First-principles data

| Formula | Space group | System | lab value | Theory | Remark | Result |
|---|---|---|---|---|---|---|
| Sn₂SSe | No. 166 | - | - | DFT-PBEsol | doubtful: the gap is so narrow that the bands may be crossed or inverted | calculated band gap 0.02 eV |
| NbF₄ | No. 139 | -2% axial strain in the [100] direction | - | vdW-DF2 | - | mean atomic volume 13.8 Å^3/atom |
| MgCd₄O₅ | No. 82 | -2.25% axial strain in the [001] direction | - | r2SCAN+D4 | - | E(ε) − E(0) 0.596 meV per atom; applied uniaxial stress (σ > 0 for tension) -0.516 GPa |
| Si₆CSn₃Ge₂ | No. 5 | - | - | HISS+SOC | doubtful | calculated band gap 0.43 eV |
| Y₃Zn₂CdIn₆ | No. 12 | - | - | HSEsol+SOC | - | calculated band gap 0.00 eV |
| Sn₂AsS | No. 166 | -1.2% axial strain in the [11-20] direction | - | PET-OMat-S (machine-learned potential) | without LO-TO splitting | highest-frequency Γ mode without LO–TO splitting 158 1/cm |
| BaYAgTe₃ | No. 63 | - | - | hybrid DFT (HSE06) | - | calculated band gap 1.44 eV |
| SnSi₇ | No. 146 | +3% biaxial strain parallel to (0001) | - | DFT (LDA) | - | E(ε) − E(0) 16.04 meV per atom; avg. in-plane stress (+ = tension) 4.412 GPa |
| GaAl3As3Sb | R3m | - | - | DFT-PBEsol | - | harmonic mean of the directional hole effective masses 0.160 mₑ; VRH shear modulus G 36.86 GPa; Young's modulus (Voigt–Reuss–Hill average) 93.19 GPa; elastic tensor component C11 121.2 GPa; elastic tensor component C12 41.19 GPa |
| Pb₃ZnS₃Se | No. 156 | - | - | mTASK | - | me* 0.69 mₑ |
| Rb2CaThTe4 | P2/m | - | - | MACE-MPA-0 (machine-learned potential) | without LO-TO splitting | highest-frequency Γ mode without LO–TO splitting 168 1/cm |
| CsIrTe2 | R-3m | +2.25% uniaxial strain along [0001], other dimensions held | - | hybrid DFT (HSE06) | - | calculated minimum direct energy gap 1.633 eV |
| Ga₂AlBP₄ | No. 121 | - | - | DFT-PBEsol | without LO-TO splitting | highest-frequency Γ mode without LO–TO splitting 650 1/cm |
| LiMnBr4 | I-4 | - | - | AM05 | - | net spin moment 0.00 Bohr magnetons per atom |
| Li2CdZnP2 | R3m | - | - | DFT (LDA) | - | mean atomic volume 16.4 Å^3/atom |
| tetragonal scheelite BiVO₄ | - | - | BiVO4 (C2/c): static permittivity = 68 (ceramic, microwave frequency) | DFT (r2SCAN) | - | total (electronic + ionic) dielectric constant 74.5 |
| ZrSi3CGe3 | Pmm2 | - | - | MACE-MPA-0 (machine-learned potential) | without LO-TO splitting | highest-frequency Γ mode without LO–TO splitting 577 1/cm |
| n = 2 Ruddlesden–Popper Sr₃Ti₂O₇ | - | applied [100]–[001] shear of +0.75% | - | RS-DDH | - | calculated minimum direct energy gap 4.091 eV |
| LaCuNiGe₂ | No. 119 | lattice fixed to that of LaCuAuGe₂ | - | optB88-vdW | - | calculated band gap 0.00 eV |
| CdYZn₄ | No. 191 | - | - | DFT-PBEsol | - | lowest zone-center optical phonon frequency (negative if imaginary) 71.23 1/cm; phonon-limited basal-plane resistivity at 300 K 27.57 micro-ohm cm; phonon-limited electrical resistivity ρc at 300 K 24.26 micro-ohm cm; λ 0.720; average distance an electron travels between collisions at 300 K 4.954 nm |
| Ti4W5 | P-3m1 | - | - | DFT (LDA) | - | density of states within about 0.2 eV of the Fermi energy 1.275 states/eV per atom |
| H₂CdO₂ | No. 8 | - | volume = 9.85 Å³/atom (diffraction) | DFT-PBEsol | - | mean atomic volume 9.8 Å^3/atom |
| SrPbSO6 | P312 | - | - | r2SCAN+rVV10 | - | mean atomic volume 13.3 Å^3/atom |
| Hf₂N | No. 141 | - | - | DFT (r2SCAN) | - | density of states within about 0.2 eV of the Fermi energy 0.409 states/eV per atom; free-carrier plasma energy averaged over all directions 3.659 eV; Drude plasma frequency for light polarized along c 4.082 eV; direction-averaged ρλ 17.08 10⁻¹⁶ Ω m²; ab-plane ρ × λ 17.05 10⁻¹⁶ Ω m²; ρ0λ along c 17.15 10⁻¹⁶ Ω m² |
| Li2InAlSe4 | I-4 | - | - | TASK | - | me* 0.46 mₑ |
| PbHg3Te4 | P-43m | - | - | PET-MAD-S 1.6+D3(BJ) (machine-learned potential) | without LO-TO splitting | highest-frequency Γ mode without LO–TO splitting 126 1/cm |
| As₂Te₅ | No. 12 | - | - | HSE06+D3(BJ) | - | ΔHf 0.06 eV/atom |
| Ta₅Al | No. 65 | - | - | hybrid DFT (HSE06) | without LO-TO splitting | highest-frequency Γ mode without LO–TO splitting 298 1/cm |
| Rb3PTe4 | I-43m | - | - | SevenNet-l3i5 (machine-learned potential) | without LO-TO splitting | highest-frequency Γ mode without LO–TO splitting 312 1/cm |
| MgYInCu | No. 216 | - | - | DFT (r2SCAN) | - | density of states within about 0.2 eV of the Fermi energy 0.324 states/eV per atom; average Fermi velocity 8.062 10⁵ m/s; free-carrier plasma energy averaged over all directions 5.279 eV; direction-averaged ρλ 15.03 10⁻¹⁶ Ω m² |
| Mg₄ZnO₅ | No. 166 | P = 12 GPa | - | PET-MAD-S 1.6 (machine-learned potential) | - | average κL at 300 K 23.98 W/m·K; κL perpendicular to c at 300 K 28.84 W/m·K; lattice thermal conductivity parallel to c (300 K) 14.26 W/m·K; Tr(κL)/3 at 300 K with zero isotopic mass variance 26.25 W/m·K |
| ScZrRuZn | No. 216 | - | - | MACE-MPA-0 (machine-learned potential) | - | longitudinal acoustic velocity (polycrystalline average) 4.918 km/s; polycrystalline shear wave velocity 2.364 km/s; Debye temperature from elastic constants 303.5 K |